Crystal & Symmetry & Case & Functional & Result & measured \\
\hline
ZrTiAs & I4/mmm & - & r²SCAN & calculated VBM–CBM gap 0.0 eV & - \\
MnAu2Ga & Fm-3m & - & PBEsol & magnetic moment 1.0 μB per atom & - \\
ordered Mg0.25Hg0.25Zn0.5S & P3m1 & - & PBEsol & ΔEf -0.8 eV atom⁻¹ & - \\
L12 CrPt3 & Pm-3m & -1.5% (001) biaxial strain & r²SCAN & magnetic moment 0.7 μB per atom & unstrained Cr0.25Pt0.75 (Pm-3m): saturation moment per atom = 0.63 μB (spontaneous magnetization) \\